Calculated properties

At the r²SCAN level, Fr₂KInH₂F₄ (space group I4/mmm) shows an εs of 8.4.
At the r²SCAN level, scheelite-type SrMoO4 (space group I41/a) shows a lowest Γ-point phonon frequency excluding acoustic modes (imaginary reported as negative) of 96.38 cm-1, a Tr(κL)/3 at 300 K of 3.620 W/m·K, a κph(300 K) perpendicular to the c axis of 3.804 W/m·K, a c-axis lattice thermal conductivity at 300 K of 3.252 W/m·K and an orientation-averaged phonon thermal conductivity at 300 K for isotopically pure material of 3.669 W/m·K. In experiments on it, the thermal conductivity is 4.04 W/(m K) (in the basal plane, 295 K, quoted from Flournoy and Brixner 1965), the thermal conductivity is 4.2 W/(m K) (in the basal plane, 300 K) and the thermal conductivity is 4.2 W/(m K) (tetragonal, single crystal, along c, 300 K).
According to PBEsol, FeB (space group P-6m2) (+0.75% biaxial strain in the (11-20) plane) (remark: without LO-TO splitting) has a maximum zone-center phonon frequency (no LO-TO splitting) of 643 cm-1.
According to GW (G₀W₀@r²SCAN), Rb2Li4PSb (space group Pmm2) has a computed Eg^dir of 1.693 eV.
At the GFN1-xTB (tight binding) level, Pd₇Cd (space group Fm3̄m) (uniaxial strain ε = -1.2% along [110]) shows a strain energy of 0.310 meV per atom and a uniaxial stress (+ tensile, − compressive) of -0.763 GPa.
At the rev-vdW-DF2 level, SiP (space group P3̄m1) (+0.5% (0001) biaxial strain) shows a volume of 20.6 Å³/atom. In experiments on unstrained SiP (Cmc21), the volume is 20.64 Å³/atom (293 K, diffraction).
At the PET-MAD-S 1.6 (machine-learned potential) level, LiScAuGa (space group F4̄3m) shows a lowest Γ-point phonon frequency excluding acoustic modes (imaginary reported as negative) of 131.9 cm-1.
According to HSE06, InAlB₂Sb₃P (space group Pmm2) has a density of electronic states g(E) within roughly 0.4 eV on either side of the Fermi level of 0.109 states/eV per atom and an excess enthalpy over a mechanical mixture of Pmm2 InAlB₂P₄ and Pmm2 InAlB₂Sb₄ of 40.17 meV per atom.
At the HSE06 level, Mn₂FeAl (space group P4/mmm) (cell parameters taken from Mn₂FeGa) (remark: doubtful: it relaxed to a cell whose proportions differ from the given one's by over 8%) shows a lowest Γ-point phonon frequency excluding acoustic modes (imaginary reported as negative) of 182.2 cm-1.
According to BEEF-vdW, WAs₂ (space group P6̄m2) has a volume of 19.7 Å³/atom.
At the r²SCAN level, TiW₂ (space group I4/mmm) shows an electrical resistivity at 300 K of 14.9 micro-ohm cm.
According to PBEsol, NbTiWSi₆ (space group P2) has a volume of 13.8 Å³/atom.